Computed values

PBE+D3(BJ) gives BiSbSe2 (space group P3m1) an average volume per atom of 28.5 Å3/atom.
r2SCAN+D3(BJ) gives Hf2ZrTiO8 (space group C222) (biaxially strained by +3.6% in the (001) plane) an average volume per atom of 13.7 Å3/atom.
PBE predicts that La12Ni6Cd (space group Im-3) has an average volume per atom of 28.1 Å3/atom.
r2SCAN+D3(BJ)-ATM predicts that Ta5W2C7 (space group R-3m) has an average volume per atom of 10.8 Å3/atom.
PBE+D3(BJ) gives 2H-WSe2 (space group P63/mmc) (+1.5% biaxial strain in the (0001) plane) an average volume per atom of 20.4 Å3/atom. In experiments on unstrained WSe2 (P63/mmc), the volume is 20.26 Å³/atom (diffraction).
PBEsol gives W2MoS6O3 (space group Cmmm) (under 1 GPa pressure) an average volume per atom of 22.4 Å3/atom.
PBEsol predicts that ZnHgTe2 (space group P-4m2) has an average volume per atom of 31.2 Å3/atom.
MACE-MPA-0 (machine-learned potential) predicts that InGaAsSb (space group R3m) has an average volume per atom of 30.2 Å3/atom.
PBEsol predicts that YNiO3 (space group R-3c) has an average volume per atom of 10.2 Å3/atom.
PBE+U predicts that cubic perovskite BaTiO3 has an average volume per atom of 13.2 Å3/atom. In the lab, it shows a volume of 12.87 Å³/atom (diffraction).
PET-MAD-S 1.6 (machine-learned potential) predicts that Ga2AlAs2Sb (space group I-4m2) has an average volume per atom of 24.8 Å3/atom.
r2SCAN gives ZrTi3O8 (space group Cmmm) an average volume per atom of 11.0 Å3/atom.